1. YFeO3 (yttrium iron oxide) (Pm-3m, cubic): r2SCAN (remark: doubtful) volume 10.9 Å³/atom; vs observed: YFeO3 (Pnma): volume = 11.19 Å³/atom (diffraction)